Simulation summary

Task: estimate the RPBE result for BVC2 in P63mc (remark: without LO-TO splitting).
Answer: highest-frequency Γ mode without LO–TO splitting 795 cm-1

Task: estimate the PBE result for a two-dimensional crystal of SnSe$_2$ (tin diselenide) (remark: without LO-TO splitting).
Answer: highest-frequency Γ mode without LO–TO splitting 250 cm-1

Task: estimate the PET-OMat-S (machine-learned potential) result for Ni$_2$CuFe$_4$ in #166 (remark: without LO-TO splitting).
Answer: highest-frequency Γ mode without LO–TO splitting 258 cm-1

Q: What does PBE give for half-Heusler MgCuBi in F-43m (remark: doubtful; without LO-TO splitting)?
A: The highest-frequency Γ mode without LO–TO splitting is 201 cm-1.

Task: estimate the PET-OMAD-S (machine-learned potential) result for TaN in P63/mmc (remark: without LO-TO splitting).
Answer: highest-frequency Γ mode without LO–TO splitting 568 cm-1

Q: What does GFN1-xTB (tight binding) give for MoWSe$_4$ in #187 (+2.4% equibiaxial strain in (0001)) (remark: without LO-TO splitting)?
A: The highest-frequency Γ mode without LO–TO splitting is 294 cm-1.

Q: What does r2SCAN+D3(BJ) give for TiPbBr$_6$ in #149 (remark: without LO-TO splitting)?
A: The highest-frequency Γ mode without LO–TO splitting is 243 cm-1.

Q: What does PET-OMat-S (machine-learned potential) give for alpha-MnSe in Fm-3m (remark: not the ground state; without LO-TO splitting)?
A: The highest-frequency Γ mode without LO–TO splitting is 141 cm-1.

Task: estimate the PBEsol result for HfMg$_4$SiO$_8$ in #216 (remark: without LO-TO splitting).
Answer: highest-frequency Γ mode without LO–TO splitting 840 cm-1

Q: What does PET-OMat-S (machine-learned potential) give for HfSiC$_2$ in #156 (remark: without LO-TO splitting)?
A: The highest-frequency Γ mode without LO–TO splitting is 821 cm-1.

Q: What does PET-OMat-S (machine-learned potential) give for wurtzite indium antimonide (+2.25% shear deformation between [0001] and [11$\bar{2}$0]) (remark: without LO-TO splitting)?
A: The highest-frequency Γ mode without LO–TO splitting is 163 cm-1.
Experiment gives unstrained InSb (zinc blende, F-43m) a highest zone-centre phonon of 180 cm⁻¹ (Raman spectroscopy).

Task: estimate the AM05 result for a two-dimensional crystal of GaSe (gallium selenide) (both in-plane lattice constants changed by -1.2%) (remark: without LO-TO splitting).
Answer: highest-frequency Γ mode without LO–TO splitting 311 cm-1

Q: What does MACE-MPA-0 (machine-learned potential) give for wurtzite aluminum antimonide (remark: without LO-TO splitting)?
A: The highest-frequency Γ mode without LO–TO splitting is 278 cm-1.
When AlSb (F-43m) is measured, the highest zone-centre phonon is 319 cm⁻¹ (infrared reststrahlen reflectivity).

Task: estimate the PBEsol result for Sr$_2$AsF in #123 (-1% equibiaxial strain in (001)) (remark: without LO-TO splitting).
Answer: highest-frequency Γ mode without LO–TO splitting 259 cm-1

Q: What does PBE give for FePt (iron platinum) in #221 (at the lattice parameters of FeCo) (remark: doubtful; without LO-TO splitting)?
A: The highest-frequency Γ mode without LO–TO splitting is 281 cm-1.

Task: estimate the PET-OMat-S (machine-learned potential) result for Ta$_3$Si$_3$CGe$_5$ in #156 (remark: without LO-TO splitting).
Answer: highest-frequency Γ mode without LO–TO splitting 526 cm-1

Task: estimate the PBEsol result for InScY$_2$N$_4$ in #12 (remark: without LO-TO splitting).
Answer: highest-frequency Γ mode without LO–TO splitting 569 cm-1

Q: What does LDA give for B5P3As2 in R3m (remark: without LO-TO splitting)?
A: The highest-frequency Γ mode without LO–TO splitting is 811 cm-1.

Q: What does MACE-MPA-0 (machine-learned potential) give for CuAg$_2$Co$_5$ in #156 (remark: without LO-TO splitting)?
A: The highest-frequency Γ mode without LO–TO splitting is 228 cm-1.

Q: What does PBE give for Al$_2$RhLi in #225 (remark: without LO-TO splitting)?
A: The highest-frequency Γ mode without LO–TO splitting is 442 cm-1.

Task: estimate the rigid-ion Morse (force field) result for Zn$_3$MgO$_4$ in #115 (under uniaxial strain of +4.5% in the [110] direction) (remark: without LO-TO splitting).
Answer: highest-frequency Γ mode without LO–TO splitting 661 cm-1

Task: estimate the PET-OMat-S (machine-learned potential) result for Hf$_2$Ti$_4$CN in #164 (remark: without LO-TO splitting).
Answer: highest-frequency Γ mode without LO–TO splitting 633 cm-1

Q: What does MACE-MPA-0 (machine-learned potential) give for SnZnCl$_6$ in #148 (remark: without LO-TO splitting)?
A: The highest-frequency Γ mode without LO–TO splitting is 307 cm-1.

Q: What does SevenNet-0 (machine-learned potential) give for MnAl$_3$ in #221 (remark: without LO-TO splitting)?
A: The highest-frequency Γ mode without LO–TO splitting is 333 cm-1.

Task: estimate the r2SCAN+rVV10 result for CuBr$_2$ (copper(II) bromide) in #164 (remark: without LO-TO splitting).
Answer: highest-frequency Γ mode without LO–TO splitting 175 cm-1

Task: estimate the PET-MAD-S 1.6 (machine-learned potential) result for Sn$_4$CsAs$_3$ in #123 (remark: doubtful: it relaxed to a cell whose proportions differ from the given one's by over 8%; without LO-TO splitting).
Answer: highest-frequency Γ mode without LO–TO splitting 166 cm-1

Task: estimate the PBE+D3(BJ) result for Al$_2$TeSe in #160 (remark: without LO-TO splitting).
Answer: highest-frequency Γ mode without LO–TO splitting 446 cm-1

Q: What does LDA give for YHF in #216 (at a pressure of 12 GPa) (remark: doubtful; without LO-TO splitting)?
A: The highest-frequency Γ mode without LO–TO splitting is 1101 cm-1.

Q: What does LDA give for cubic perovskite NbSrO$_3$ in #221 (under uniaxial strain of -1% in the [110] direction) (remark: without LO-TO splitting)?
A: The highest-frequency Γ mode without LO–TO splitting is 674 cm-1.

Q: What does PET-OMAD-S (machine-learned potential) give for GaP in Pa-3 (remark: without LO-TO splitting)?
A: The highest-frequency Γ mode without LO–TO splitting is 363 cm-1.
Measurements on GaP (F-43m) find a highest zone-centre phonon of 366 cm⁻¹ (300 K, infrared reflectivity).

Task: estimate the PET-OMat-S (machine-learned potential) result for AgLiClBr in P3m1 (remark: without LO-TO splitting).
Answer: highest-frequency Γ mode without LO–TO splitting 325 cm-1

Task: estimate the PBEsol result for GaInTe$_2$ in #140 (+1.2% equibiaxial strain in (001)) (remark: without LO-TO splitting).
Answer: highest-frequency Γ mode without LO–TO splitting 219 cm-1